First-principles data

Experiment gives RbF (Fm-3m) a volume of 22.43 Å³/atom (diffraction). Calculations on RbF (rubidium fluoride) (space group Fm-3m) with SevenNet-0 (machine-learned potential) yield a cell volume per atom of 23.5 A^3/atom. Calculations on Ti3F6Br5Cl (space group C2) with PW91 (remark: doubtful: it includes the strain energy of another functional's geometry) yield a formation energy of -2.35 eV atom⁻¹. With r2SCAN+SOC, we obtain for a He_i^{0} center in Nb3S4 (space group P6_3/m) (supercell of 28 atoms) a density of states within about 0.4 eV of the Fermi energy of 0.400 states/eV per atom. With DFT (LDA), we obtain for the chalcopyrite lithium selenoindate(110) surface (8.4-Å-thick slab) (remark: doubtful: it includes the strain energy of another functional's geometry) a surface energy per unit area of 0.51 J m-2. Calculations on TiZrHfSe6 (space group R3) with RPBE (remark: doubtful: it includes the strain energy of another functional's geometry) yield a formation energy of -1.15 eV atom⁻¹. Calculations on Al2ScLaO6 (space group Imm2) with DFT-PBE yield a theoretical largest energy gap near the Fermi level of 3.698 eV and a theoretical energy of the lowest unoccupied state relative to the highest occupied state of 3.698 eV. Calculations on Sn2Pb5S4Se3 (space group C2) with HSE03 (remark: doubtful: the step to a band edge, which was taken from another method's bands, may not hold here) yield a theoretical energy of the lowest unoccupied state relative to the highest occupied state of 0.000 eV. Calculations on the ZrMgN2(11-20) surface (space group R-3m) (4.8-Å-thick slab) with r2SCAN+rVV10 (remark: doubtful: it includes the strain energy of another functional's geometry) yield a surface energy per unit area of 3.26 J m-2. With DFT-PBEsol, we obtain for a P_i^{0} center in ordered InP0.5Sb0.5 (space group R3m) (28-atom supercell, elemental reference states) a formation energy E_f of 1.83 eV. Calculations on the NiVSi(110) surface (space group F-43m) (5.7-Å-thick slab) with MACE-MPA-0 (machine-learned potential) yield a surface energy per unit area of 1.93 J m-2. Calculations on a (010)-oriented film of ordered Ni2Ge0.5Si0.5 (thickness t ≈ 10 Å (ordered-cell indices), Sn substitution at the outermost Ge sites) with DFT-PBEsol yield a theoretical VBM–CBM gap of 0.00 eV. With DFT-r2SCAN, we obtain for InAuO2 (space group R-3m) an a-axis length of 3.325 Å and a c of 18.57 Å. With PBE+D3(BJ), we obtain for the (010) surface plane of CaF2 (calcium difluoride) (space group Pnma) (7.3-Å-thick slab) an electron affinity (EA) of 1.41 eV. With r2SCAN+D3(BJ), we obtain for a two-dimensional crystal of InSbSeTe2 (space group R3m) (1-layer-thick film) (remark: doubtful) an IP of 5.60 eV. Calculations on InSc2N3 (space group P-3m1) with PET-OMat-S (machine-learned potential) yield a cell volume per atom of 12.0 A^3/atom. Calculations on the zinc-blende gallium bismide(110) surface (13.4-Å-thick slab) with PBE+D3(BJ) (remark: doubtful: it includes the strain energy of another functional's geometry) yield a surface energy per unit area of 0.52 J m-2.